DFT results

As measured, GaPO4 (P3121) has a band gap of 7.1 eV.
Task: estimate the PBE result for α-GaPO$_{4}$.
Answer: calculated minimum direct energy gap 4.537 eV

Measurements on CaRuO3 (Pnma) find a band gap of 0 eV (a metal, no gap).
Task: estimate the HSE06 result for cubic CaRuO$_{3}$ (Pm$\bar{3}$m).
Answer: calculated energy gap 0.00 eV

Task: estimate the LDA (VWN) result for PtAl$_{3}$ (R$\bar{3}$m).
Answer: DOS near E$_{F}$ (about ±0.2 eV) 0.299 states/eV per atom and average Fermi velocity 7.012 10⁵ m/s

Task: estimate the PBE+U result for Tl$_{2}$Mn$_{3}$O$_{7}$ (P$\bar{1}$).
Answer: maximum site-projected spin moment 3.190 μB

Task: estimate the LDA result for TiTaSiGe (Pmmm) (remark: doubtful: it includes the strain energy of another functional's geometry).
Answer: E$_{f}$ -0.40 eV per atom

Task: estimate the PET-MAD-S 1.6 (machine-learned potential) result for HfTi$_{3}$Si$_{8}$ (C222) (-2.4% (001) biaxial strain).
Answer: average volume per atom 13.9 A^3/atom

Task: estimate the HSE06@PBE result for Sr$_{2}$BiAsO$_{6}$ (I4/m) (-3% (001) biaxial strain).
Answer: calculated minimum direct energy gap 3.725 eV

Q: What does PBEsol give for Ga$_{5}$P$_{2}$As$_{3}$ (R3m)?
A: The average volume per atom is 21.6 A^3/atom.

Task: estimate the PBE result for Hf$_{3}$ZrO$_{8}$ (I$\bar{4}$2m).
Answer: unit cell dimension a 5.087 Å, cell length c 10.48 Å, D$_{calc}$ 9.238 g/cm^3 and avg. NN distance r$_{NN}$ 2.064 Å

Q: What does PET-MAD-S 1.6 (machine-learned potential) give for NbAl$_{5}$ (P$\bar{3}$m1)?
A: The minimum optical phonon frequency ω$_{min}$ at the Γ point (imaginary modes negative) is 17.53 1/cm.

Q: What does PW91 give for MoAl$_{5}$ (P6$_{3}$22)?
A: The DOS near E$_{F}$ (about ±0.4 eV) is 0.195 states/eV per atom.

Q: What does r²SCAN0 give for W$_{4}$S$_{5}$Se$_{3}$ (Pm) (Pm configuration, 40% heteroatomic pairs)?
A: The calculated energy gap is 2.11 eV.